Computed values

| crystal | space group | system | theory | remark | result | observed |
|---|---|---|---|---|---|---|
| InAlGa₂S₆ (indium aluminum gallium sulfide) | Cm | (010)-oriented surface, 3.7 Å film | PW91 | - | ionization energy 5.5 eV | - |
| SnGe₃ (tin germanide) | C2/m | - | DFT-r2SCAN | doubtful: it includes the strain energy of another functional's geometry | energy of formation 0.1 eV/atom | - |
| FeSe (iron selenide) | P4/nmm | two-dimensional (2D) nanosheet, 3 layers | DFT (LDA) | doubtful | work function 4.6 eV | FeSe (P4/nmm): work function 5.05 eV (on the (001) face, by laser photoemission, on a cleaved crystal) |
| Br1 Cl3 Ni2 | C2/m | two-dimensional (2D) nanosheet, 2 layers | r2SCAN+rVV10 | - | net moment 0.7 μB/atom | - |
| MoPtTe₄ (molybdenum platinum telluride) | P-6m2 | Nb(Mo), 1 in 4 | r2SCAN+rVV10 | - | density of states within about 0.4 eV of the Fermi level 0.424 states/eV per atom | - |
| intermetallic ThPd | Pnma | (001)-oriented surface, 5.8 Å film | PET-MAD-S 1.6 (machine-learned potential) | - | surface energy 1.4 J/m2 | - |
| SnSi4C5 | R3m | As substituting for C (site 3 of 5), 1 in 20 | DFT (LDA) | - | lattice constant a 3.200 Å; lattice constant c 39.36 Å; mean distance from the doped site to its 3 nearest neighbours 2.259 Å; change in volume per atom 3.528 % | - |
| ReSSe | R3m | sheet, 5 layers | PBE+D3(BJ) | - | mean distance to the nearest neighbour 2.439 Å; height between the outermost atoms 28.82 Å; mean spacing of the layers 6.356 Å | - |
| C3 Ge1 Si3 Sn1 | Pmm2 | - | PBE+D3(BJ) | - | density of states within about 0.4 eV of the Fermi level 0.140 states/eV per atom | - |
| β-H₂CdO₂ | - | two-dimensional (2D) nanosheet, 1 layer | HSE06@PBE | - | calculated smallest direct gap 3.899 eV | - |
| C1 N1 Ti2 | P4/mmm | (110)-oriented surface, 4.2 Å film | DFT-PBEsol | - | mean distance to the nearest neighbour 2.056 Å; distance between the film's outermost nuclei 2.205 Å; shortest distance between two atoms 2.021 Å | - |
| TiGeSi | Fdd2 | (100) surface, 4.9 Å film | MACE-MPA-0 (machine-learned potential) | - | surface energy 1.2 J/m2 | - |
| intermetallic CaMg₄Y | P-6m2 | - | DFT-PBEsol | - | volume 26 Å³/atom | - |
| Cl2 Cs1 I1 | R-3m | (11-20)-oriented surface, 12.0 Å film | PET-MAD-S 1.6 (machine-learned potential) | - | surface energy 0.1 J/m2 | - |
| intermetallic WMoAl₁₀ | P312 | Hg(Al) (site 4 of 5), 1 in 30 | optB88-vdW | doubtful: it includes the strain energy of another functional's geometry | substitution energy 1.8 eV | - |
| intermetallic InPb | - | (010) surface slab, about 10 Å thick ({110} on the underlying cubic axes) | DFT-PBEsol | - | work function 3.9 eV | - |
| Br1 Cl3 N4 Ti4 | Fmm2 | - | PET-OMat-S+D3(BJ) (machine-learned potential) | - | lowest optical phonon at the zone centre (negative if imaginary) 73.24 cm⁻¹ | - |
| Sc₃In₂N₅ (scandium indium nitride) | C2/m | (100)-oriented surface, 9.2 Å film | DFT-PBEsol | - | work function 5.2 eV | - |
| Hf₄ZrSe₁₀ (hafnium zirconium selenide) | C2/m | - | GLLB-SC | doubtful | mean electron mass 0.53 m_e | - |
| Ge1 Si3 Ti2 | C2 | - | DFT-PBEsol | - | volume 14 Å³/atom | - |
| intermetallic TaW₆ | C2/m | (001)-oriented surface, 21.1 Å film | DFT-PBE | - | density of states within about 0.2 eV of the Fermi level 0.495 states/eV per atom | - |
| Sc2AlN3 | Immm | (001) surface, 18.3 Å film | DFT (LDA) | - | calculated smallest direct gap 0.627 eV | - |
| TiMoN2 | P-6 | - | AM05 | doubtful: it includes the strain energy of another functional's geometry | energy of formation -1.2 eV/atom | - |
| As5 Ga3 In3 P1 | R3 | Pb(In) (site 3 of 3), 1 in 12 | DFT-PBE | doubtful: it includes the strain energy of another functional's geometry | substitution energy 1.0 eV | - |